Computed values

* tetragonal AuLi2NaI4 (No. 121), using the NaLi2AgI4 cell parameters: WC calculated band gap 2.55 eV
* trigonal GaSnAgF6 (No. 149), -3% (11-20) biaxial strain, out-of-plane dimension fixed: GLLB-SC calculated band gap 4.43 eV
* TaNbWMo (F-43m): DFT (LDA) D(E) averaged from about 0.2 eV below to about 0.2 eV above E_F 0.561 states/eV per atom, mean Fermi speed 8.290 10⁵ m/s
* enargite-type copper thiophosphate: B3PW91 calculated band gap 2.64 eV
* tetragonal Pd2ZrSr (No. 123), under biaxial strain of -0.5% in the (001) plane: DFT-r2SCAN (remark: doubtful: the k-mesh, or the interpolation on it, may be too coarse) mean atomic volume 22.0 A^3/atom
* Zr2Lu2O7 pyrochlore: MACE-MPA-0 (machine-learned potential) aggregate compressional wave velocity V_P 6.138 km/s, isotropic aggregate V_S 3.409 km/s, Debye temperature (elastic) 481.0 K
* triclinic Al2BeTe2Se2 (No. 1): DFT-r2SCAN crystallographic density D_x 4.384 g/cc, avg. NN distance r_NN 2.374 Å, lattice parameter along the a axis 5.589 Å, lattice parameter b 5.680 Å, c 6.873 Å, mean interatomic distance between tellurium and its 3 nearest neighbouring atoms 2.575 Å
* monoclinic Bi2Ni (No. 12), uniaxial strain ε = +0.8% along [001]: DFT-r2SCAN (remark: without LO-TO splitting) ω_max(Γ) 213 cm⁻¹
* tetragonal CoMnLaGe2 (No. 119): r²SCAN+rVV10 (remark: doubtful) LaMn2Ge2–LaCo2Ge2 mixing energy (I4/mmm endmembers as reference) 15.14 meV/atom
* KAgO2 (C2/m): SCAN electron effective mass 0.89 m_e
* spinel copper(II) gallate (No. 227): rVV10 calculated band gap 0.00 eV; vs measured: CuGa2O4 (amorphous): optical gap 3.59 eV (film, as-deposited by RF sputtering, not crystallized, Tauc plot)
* rhombohedral In4HgSb4S (No. 160), uniaxial strain ε = +1% along [1-100]: DFT-PBEsol mean atomic volume 33.0 A^3/atom
* Cd3Zn3SeTe5 (P3m1), at 2 GPa: DFT-PBEsol (remark: without LO-TO splitting) ω_max(Γ) 226 cm⁻¹
* pyrite-type magnesium ditelluride (No. 205): DFT-r2SCAN crystallographic density D_x 5.234 g/cc, avg. NN distance r_NN 2.833 Å, lattice parameter along the a axis 7.079 Å, ⟨d_NN⟩ for Te 2.767 Å; vs measured: a = 7.025 Å (diffraction)
* tetragonal Al3RhRu4Ti2 (No. 99): DFT-HSE06 calculated band gap 0.00 eV
* alpha-Ga4GeO8: DFT-HSE06 calculated band gap 4.25 eV